Crystal, Space group, System, Method, Remark, Result, lab value
Zn4CuCaBaGe3, P-4m2, (001)-plane biaxial strain: +1.5%, DFT-r2SCAN, -, "density of states within about 0.4 eV of the Fermi level 0.318 states/eV per atom; energy relative to the unstrained cell 2.352 meV/atom; mean in-plane stress, positive in tension 1.188 GPa", -
Au6Cu5, Immm, -, AM05, -, density of states within about 0.4 eV of the Fermi level 0.287 states/eV per atom, -
sodium nickel hydride Na2NiH4, I4/mmm, -, DFT-HSE06, doubtful, transverse speed of sound in a polycrystal 3.133 km/s; elastic Debye temperature 483.9 K, -
Si2SO3, P1, ordered P1 structure with 42% unlike-atom pairs, DFT-r2SCAN, -, formation energy -2.41 eV/atom, -
MgPd4Zn2Ga intermetallic, Cmmm, at 8 GPa, DFT-PBEsol, -, theoretical band gap 0.00 eV, -
Ni5PdIn2 intermetallic, I4/mmm, -, SevenNet-l3i5 (machine-learned potential), -, elastic constant C44 73.09 GPa; Poisson's ratio (Hill average) 0.334; longitudinal speed of sound in a polycrystal 4.679 km/s; transverse speed of sound in a polycrystal 2.339 km/s; elastic Debye temperature 325.9 K, -
tetragonal SnSrO3, -, (001)-plane biaxial strain: -1.5%, SevenNet-0 (machine-learned potential), -, "energy relative to the unstrained cell 4.795 meV/atom; mean in-plane stress, positive in tension -3.790 GPa", -
BaTiS3, Pm-3m, -, DFT-HSE06, -, volume 22.0 Å³/atom, BaTiS3 (P63/mmc): volume = 22.92 Å³/atom (diffraction)
BaCuBi intermetallic, P6_3/mmc, -, WC, -, formation energy -0.53 eV/atom, -
ZrICl, P-1, -, HSE06+D3, -, volume 27.8 Å³/atom, -
ZrGeO4, P4/nbm, -, r2SCAN+D3(BJ), -, volume 10.3 Å³/atom, ZrGeO4 (I41/a): volume = 10.41 Å³/atom (diffraction)
PtAu intermetallic, R-3m, -, EAM (force field), -, volume 16.0 Å³/atom, -